Simulation summary

When a sheet of InGaSe2 (-1% uniaxial strain along a shortest lattice vector) is calculated with PBEsol, the energy relative to the unstrained cell is 0.717 meV/atom and the uniaxial stress, positive in tension is -0.630 N/m.
When palladium monosulfide in No. 194 is calculated with PBE, the density of states within about 0.2 eV of the Fermi level is 0.517 states/eV per atom, the mean Fermi velocity is 3.657 10⁵ m/s and the energy relative to the P42/m structure is 196.2 meV/atom.
When a sheet of GaSe (+1.5% uniaxial strain in its plane, at right angles to a shortest lattice vector) is calculated with HSE06@PBE, the ionization energy is 6.26 eV.
When TaW4N5 in No. 166 (P = 8 GPa) is calculated with PBEsol, the lattice constant a is 3.180 Å, the lattice constant c is 33.97 Å, the density is 16.51 g/cm³, the mean distance to the nearest neighbour is 2.149 Å and the mean distance from the W site to its 6 nearest neighbours is 2.151 Å.
When hexagonal diamond Si in P63/mmc (-2.25% biaxial strain in the (0001) plane) is calculated with HSE06@PBE, the theoretical band gap is 0.97 eV. As measured, unstrained Si (4-layer polytype, P63/mmc) has a band gap of 1.2 eV (optical transmission).
When PtCo2GaAl2 in No. 65 is calculated with PET-OMat-S (machine-learned potential), the bulk modulus is 173 GPa.
We ran vdW-DF on calcium difluoride in No. 26 and found that its energy relative to the Pnma structure is 172.6 meV/atom.
When ordered Mg0.2Zn0.8O in No. 119 (P = 5 GPa) is calculated with SCAN, the mean electron mass is 0.23 m_e.
We ran HSE06 on ordered Ga0.5Al0.5P0.25As0.75 in No. 38 and found that its theoretical smallest direct gap is 2.007 eV.
When Sn3Si7 in I-4m2 is calculated with r²SCAN, the energy of formation is 0.14 eV/atom.
We ran PBE on Co4Ti4Ge7 in No. 139 and found that its energy of formation is -0.51 eV/atom.
We ran PBE on ordered YGa0.5Al0.5N2 in No. 156 (P = 3 GPa) and found that its hole mass (harmonic mean over directions) is 2.582 m_e.
When nickel monoselenide in No. 131 (+3% uniaxial deformation along [001], cell otherwise fixed) is calculated with PBEsol, the mean Fermi velocity is 1.821 10⁵ m/s, the energy relative to the unstrained cell is 9.613 meV/atom and the uniaxial stress, positive in tension is 5.300 GPa.
We ran PBE+D3 on ordered Ga0.75Al0.25P0.75As0.25 in No. 8 (biaxial ε_∥ = +1%, (001) plane) and found that its mean electron mass is 0.11 m_e.
When PdPtTe2 in No. 164 is calculated with SevenNet-0 (machine-learned potential), the bulk modulus is 103 GPa.
When Fe6Co6PtNi in No. 99 (+1% (100) biaxial strain, out-of-plane dimension fixed) is calculated with PBE, the mean distance to the nearest neighbour is 2.471 Å, the shortest distance from Ni to its first shell of neighbours is 2.487 Å and the longest distance from Ni to its first shell of neighbours is 2.494 Å.